How well do first-principles methods describe LaRhIn5 (P4/mmm)?

Lattice constant c
- calculated, PBEsol: 7.556 Å
- calculated, r2SCAN: 7.637 Å
- lab: 7.59 Å (single crystal, single-crystal X-ray diffraction)
- lab: 7.599 Å (single crystal, single-crystal X-ray diffraction)

Band gap
- calculated, PBE: 0.00 eV
- calculated, WC: 0.00 eV
- calculated, HISS+SOC: 0.00 eV
- calculated, HSE06: 0.00 eV
- calculated, r2SCAN: 0.00 eV
- calculated, LDA: 0.00 eV
- calculated, PBEsol: 0.00 eV
- calculated, SCAN: 0.00 eV
- lab: 0 eV (a metal, no gap)

Lattice constant a
- calculated, r2SCAN: 4.707 Å
- calculated, PBEsol: 4.663 Å
- lab: 4.673 Å (single crystal, single-crystal X-ray diffraction)
- lab: 4.677 Å (single crystal, single-crystal X-ray diffraction)

Debye temperature
- calculated, r2SCAN: 260 K
- lab: 245 K (calorimetric, specific heat)